We ran MACE-MPA-0 (machine-learned potential) on O$_{2}$Zr (space group Pca2$_{1}$, orthorhombic) and found that its volume is 12 Å³/atom. As measured, O2Zr (Pca21) has a volume of 11.28 Å³/atom (diffraction).
When BInPSb (space group P3m1, trigonal) is calculated with DFT-PBE, the volume is 22 Å³/atom.
We ran PET-OMAD-S (machine-learned potential) on CuNa$_{4}$Tl$_{3}$ (space group P$\bar{4}$m2, tetragonal) and found that its bulk modulus B$_{0}$ is 25 GPa.
When GeSi2 (space group P-3m1) is calculated with PET-MAD-S 1.6 (machine-learned potential), the isotropic shear modulus μ (Hill approximation) is 50.35 GPa, the VRH Young's modulus is 125.2 GPa, the elastic constant C$_{11}$ is 156.7 GPa, the elastic constant C$_{12}$ is 49.18 GPa, the elastic constant C$_{13}$ is 39.14 GPa and the elastic constant C$_{33}$ is 164.3 GPa.
When hcp Ta (space group P6$_{3}$/mmc, hexagonal) is calculated with DFT-PBE, the volume is 19 Å³/atom. In the lab, Ta (P-421m) shows a volume of 18.34 Å³/atom (diffraction).
We ran DFT-r2SCAN on As$_{5}$Ga$_{6}$P (space group P3m1, trigonal) and found that its volume is 22 Å³/atom.
We ran DFT-r2SCAN on V (space group Im-3m) and found that its N(E) within ~0.2 eV of E$_{F}$ is 1.665 states/eV per atom and its average band velocity magnitude at E$_{F}$ is 4.133 10⁵ m/s.
We ran DFT-PBEsol on K2In2IClBr2 (space group P4mm) and found that its volume is 31 Å³/atom.
When Li2BiNbO6 (space group R3) is calculated with SevenNet-0 (machine-learned potential), the lowest optical-branch frequency at the BZ center (negative for an imaginary mode) is 135.0 1/cm.
When Na2HCl (space group P4/mbm) is calculated with HSE06@PBE, the calculated minimum direct band gap is 4.345 eV.
We ran PBEsol+D3(BJ) on AlBNP (space group P-6m2) (at 1 GPa) and found that its volume is 14 Å³/atom.
We ran DFT-PBE on Pb2ZrTiO6 (space group Pmm2) (-2.4% biaxial strain in the (010) plane) and found that its longest Ti–neighbour distance in the first coordination sphere is 2.007 Å and its relative change in the (010) interplanar spacing is 1.725 %.